W3MoSi8 [P4/mmm] by r2SCAN => incompressibility 231 GPa
UPt<sub>2</sub>Sn [P6<sub>3</sub>/mmc, hexagonal] by PBE => D<sub>calc</sub> 14.93 g/cm3, energy above the convex hull of competing phases 13 meV/atom, E<sub>coh</sub> 5.73 eV/atom, density of states at the Fermi level 1.21 per eV per atom
chalcopyrite BeSiP<sub>2</sub> by the RPA on formation and cohesion (on PBEsol's orbitals) => RPA energy of formation ΔE<sub>f</sub> -0.48 eV/atom, cohesive energy E<sub>coh</sub> from ACFDT-RPA 4.04 eV/atom
KBe<sub>2</sub>(BO<sub>3</sub>)F<sub>2</sub> (KBBF) [R-3c, rhombohedral] by HSE06 => calculated E<sub>g</sub> 8.1 eV; vs experiment: KBe2(BO3)F2 (R32): optical gap 8.43 eV (UV absorption edge)
Ba<sub>2</sub>H<sub>2</sub>B<sub>2</sub>O<sub>5</sub>(OH)<sub>2</sub> [C2, monoclinic] by r2SCAN+rVV10 => ΔE<sub>f</sub> -2.2 eV/atom
O1-nickel dioxide [P-3m1, trigonal] by r2SCAN+U => D<sub>calc</sub> 4.89 g/cm3
CoGeO<sub>3</sub> (cobalt metagermanate) [P-31c, trigonal] by r2SCAN+U => net magnetic moment μ 0.0 μ_B/atom
Sc<sub>3</sub>Te [Pm-3n, cubic] by PBE => net magnetic moment μ 0.0 μ_B/atom
Sr<sub>2</sub>TlIn [Fm-3m, cubic] by r2SCAN => G 23.8 GPa, tensile modulus 56 GPa
Mg<sub>2</sub>TiO<sub>4</sub> (magnesium orthotitanate) [I4/mmm, tetragonal] by HSE06 => calculated direct band gap 3.62 eV
LiBe3AlO5 [P63mc] by r2SCAN => average volume per atom 7 Å³ per atom
PtNa₂Cl₆ [Fm-3m, cubic] by r2SCAN+rVV10 => net magnetic moment μ 0.0 μ_B/atom
BaHgSe2 [Pmc21] by r2SCAN+rVV10 => D<sub>calc</sub> 6.55 g/cm3, energy above the convex hull of competing phases 20 meV/atom, E<sub>coh</sub> 3.44 eV/atom
K2LiScF6 [Fm-3m] by PBE => D<sub>calc</sub> 2.86 g/cm3, energy above the convex hull of competing phases -1 meV/atom, E<sub>coh</sub> 4.78 eV/atom
YNi<sub>2</sub>B<sub>3</sub> [I4/mmm, tetragonal] by r2SCAN (remark: the magnetic order is undecided) => net magnetic moment μ 0.0 μ_B/atom
Be<sub>2</sub>CoMnO<sub>4</sub> [Pc, monoclinic] by a study of an altermagnet's splitting in HSE06 (with r2SCAN+U's k-mesh correction) => HSE06-calculated average altermagnetic (AM) splitting of opposite-spin bands 0.023 eV
KNi<sub>4</sub>Te<sub>2</sub>Se<sub>2</sub> [I4/mmm, tetragonal], double counting: fixed, kelvin: 600 by PBEsol+DMFT at 600 K with a fixed double counting, paramagnetic => charge gap of the paramagnetic DMFT solution 0.0 eV, mass enhancement m*/m from DFT+DMFT 1.7, linear specific-heat coefficient γ (DMFT, per f.u.) 34.6 mJ/(mol K²), largest long-time local moment (z component, paramagnetic DMFT) 0.2 Bohr magnetons, highest DMFT-calculated instantaneous local moment along the quantization axis 1.04 Bohr magnetons
K<sub>4</sub>Se<sub>3</sub> [R-3m, rhombohedral] by G0W0 with the Bethe-Salpeter equation (from r2SCAN) => calculated optical gap E<sub>opt</sub> from G_0W_0 plus the Bethe-Salpeter equation 2.35 eV, lowest direct exciton energy (G0W0+BSE) 2.35 eV, calculated excitonic binding energy entering the optical bandgap 0.82 eV
Mo<sub>3</sub>Co<sub>2</sub>Be<sub>18</sub> [Fd-3m, cubic] by r2SCAN => incompressibility 161 GPa
CrVP<sub>2</sub>S<sub>6</sub> [C2, monoclinic], element: Cr by PBEsol+U+V (U and V by linear response) => largest atomic magnetic moment from PBEsol+U+V 3.49 Bohr magnetons
YMnRh2 [Fm-3m] by r2SCAN => maximum magnetic moment on an individual atom 4.13 Bohr magnetons, J<sub>s</sub> 0.81 T, magnitude of the spin polarization at the Fermi level 15 %, energy change from FM to the most stable non-FM ordering 38.8 meV per magnetic atom
KBaGaTe<sub>5</sub> [I4/mcm, tetragonal] by HSE06 => calculated direct band gap 0.89 eV
K<sub>4</sub>ZnFe<sub>2</sub>GeS<sub>8</sub> [P2, monoclinic] by r2SCAN => net magnetic moment μ 0.0 μ_B/atom
CrVW<sub>2</sub>O<sub>8</sub> [Cmmm, orthorhombic] by r2SCAN+U => ΔE<sub>f</sub> -2.3 eV/atom
CoTiSb<sub>2</sub>O<sub>6</sub> [I-42d, tetragonal] by r2SCAN+U => net magnetic moment μ 0.0 μ_B/atom
Th<sub>3</sub>PaO<sub>8</sub> [R-3m, rhombohedral] by r2SCAN => average volume per atom 14 Å³ per atom
NaEuTi<sub>2</sub>O<sub>6</sub> [Pmc2<sub>1</sub>, orthorhombic] by r2SCAN => net magnetic moment μ 0.6 μ_B/atom
Li<sub>2</sub>ZrAs<sub>2</sub> [P-3m1, trigonal] by r2SCAN => G 46.3 GPa, tensile modulus 111 GPa
CrAsO3 [Pnma] by r2SCAN+U => maximum magnetic moment on an individual atom 2.50 Bohr magnetons, J<sub>s</sub> 0.00 T, energy change from FM to the most stable non-FM ordering -2 meV per magnetic atom
NaMn<sub>2</sub>CrO<sub>6</sub> [P6<sub>3</sub>/mcm, hexagonal] by r2SCAN+rVV10 (remark: the magnetic order is undecided) => maximum magnetic moment on an individual atom 2.47 Bohr magnetons, J<sub>s</sub> 0.00 T, energy change from FM to the most stable non-FM ordering -24 meV per magnetic atom
SrSiF<sub>6</sub> (strontium hexafluorosilicate) [R-3, rhombohedral] by PBE => D<sub>calc</sub> 2.82 g/cm3, E<sub>coh</sub> 5.14 eV/atom
PmMgAg2 [R-3m] by r2SCAN => average volume per atom 22 Å³ per atom